First-principles data

Crystal & Space group & System & Theory & Result & measured \\
\hline
L10 NiPt & P4/mmm & - & DFT-PBEsol & mean atomic volume 13 Å3/atom & - \\
YNbPdZn & Pm & on the lattice of YNbNiZn & DFT-PBE & density of states within about 0.2 eV of the Fermi energy 0.946 states/eV per atom; Fermi velocity averaged over the Fermi surface 1.903 10⁵ m/s & - \\
Ti3TaO8 & P2/m & at the lattice parameters of Ti3VO8 & DFT (LDA) & highest spin magnetic moment among all atomic sites 0.000 μB & - \\
Pb2SnTiO6 & P4mm & uniaxially strained by -3% along [100] & DFT-PBEsol & elastic strain energy 7.835 meV per atom; uniaxial stress (tension positive) -6.116 GPa & - \\
thiogallate-type cadmium thioaluminate & - & - & PET-MAD-S 1.6 (machine-learned potential) & mean atomic volume 23 Å3/atom & volume = 22.82 Å³/atom (diffraction) \\
ReTcB4 & C2/m & ε_biax = +0.75% in the (001) plane & DFT-PBEsol & calculated E_g 0.0 eV & - \\
Pb2ZrTaO6 & Fm-3m & - & MACE-MPA-0 (machine-learned potential) & mean atomic volume 14 Å3/atom & - \\
InGa5N3Sb3 & Cm & - & DFT (LDA) & formation enthalpy -0.1 eV atom⁻¹ & - \\